First-principles data

- Ba₃SrNb₂O₉ (space group P3̄m1), +1.2% uniaxial strain along [11-20]: MACE-MPA-0 (machine-learned potential) V/N 16.5 Å³/atom; vs expt.: unstrained Ba3SrNb2O9 (P63/mmc): volume 16.33 Å³/atom (diffraction)
- Ti2NiAl3 (space group Cmmm): PBEsol density of electronic states g(E) within roughly 0.2 eV on either side of the Fermi level 0.771 states/eV per atom
- ordered In₀.₈Ga₀.₂As (space group I4̄): r2SCAN (remark: doubtful: the gap is so narrow that the bands may be inverted) conduction-band effective mass 0.01 m_e
- In2O3 (space group C2/m), at 5 GPa: r2SCAN hole eff. mass (directional harmonic avg.) 1.211 m_e